Computed values

| Formula | Symmetry | System | Theory | Result | experimental value |
|---|---|---|---|---|---|
| MgO2Zn | P63mc, hexagonal | at 9 GPa | DSH | computed smallest direct gap 5.108 eV | MgO2Zn (alloy, P63mc): band gap = 4.5 eV (film) |
| VP4 (vanadium tetraphosphide) | C2/c, monoclinic | -1.6% biaxial strain in the (100) plane | hybrid DFT (HSE06) | N(E) within ~0.2 eV of EF 0.294 states/eV per atom; energy difference ΔE with respect to the unstrained lattice 6.423 meV/atom; average in-plane stress (σxx + σyy)/2 (tensile > 0) -4.369 GPa | - |
| CsCuNa2O2 | I4/mmm, tetragonal | - | WC | E_f -1.2 eV/atom | - |
| AlAs7In6 | R3m, rhombohedral | - | B3LYP+SOC | computed smallest direct gap 0.594 eV | - |